First-principles data

With PBEsol, we obtain for Cs2BaZn2Se4 (No. 12) a bulk modulus B_0 of 19 GPa. With rVV10, we obtain for SnPbSeTe (No. 160) an atomic volume of 32 A^3/atom. Calculations on Sc2AlInS6 (No. 8) with MS1 (remark: doubtful: it includes the strain energy of another functional's geometry) yield a formation energy of -1.4 eV/atom. With PET-OMat-S (machine-learned potential), we obtain for CoNiAl2 (Pmma) a bulk modulus B_0 of 164 GPa. Calculations on Lu2Sc6SbAs7 (No. 44) (+1% axial strain in the [010] direction) with PBEsol yield an atomic volume of 21 A^3/atom. Calculations on RbHSe (No. 11) with PBE0 yield a bulk modulus B_0 of 11 GPa. Calculations on Pd2CuGa (No. 123) with PBEsol+SOC yield a density of states within about 0.2 eV of the Fermi energy of 0.190 states/eV per atom and a mean carrier speed at the Fermi energy of 6.134 10⁵ m/s. In experiments on MoB (I41/amd), the volume is 10.23 Å³/atom (diffraction). With r²SCAN+D3(BJ)-ATM, we obtain for beta-MoB an atomic volume of 10 A^3/atom. With r²SCAN, we obtain for Zr8V (I4/mmm) (remark: not the ground state; doubtful) an atomic volume of 22 A^3/atom. In experiments on Al2Te5 (C2/m), a = 13.593, b = 4.153, c = 9.839 Å (cell quoted from ICSD 78941, on the paper's own axes). Calculations on Al2Te5 (No. 12) with PBEsol yield a ρ_calc of 5.468 g/cc, an avg. NN distance r_NN of 2.766 Å, a cell parameter a of 10.82 Å, a b lattice parameter of 7.854 Å, a lattice parameter β (conventional cell) of 107.7 ° and an Al-site bond length averaged over the 9 nearest neighbours of 3.359 Å. Calculations on MnPt2 (No. 12) with PBEsol yield a net magnetization of 0.0 μB/atom. Calculations on Pb7HgSe7Te (No. 156) with r²SCAN yield an atomic volume of 36 A^3/atom. Calculations on Na2TiN2 (P-3m1) (on the lattice of Cu2TiN2) with WC yield a calculated energy band gap of 0.0 eV. With PET-OMat-S (machine-learned potential), we obtain for Cu2SbSn (No. 65) (remark: doubtful: it relaxed to a cell whose proportions differ from the given one's by over 8%; without LO-TO splitting) a highest Γ-point phonon frequency of 140 1/cm. With r²SCAN-L, we obtain for Nd2CuO4 (No. 139) (3 GPa) a net magnetization of 0.8 μB/atom. Calculations on BeTe (No. 216) (-2.4% axial strain in the [110] direction) with GFN1-xTB (tight binding) yield an atomic volume of 21 A^3/atom.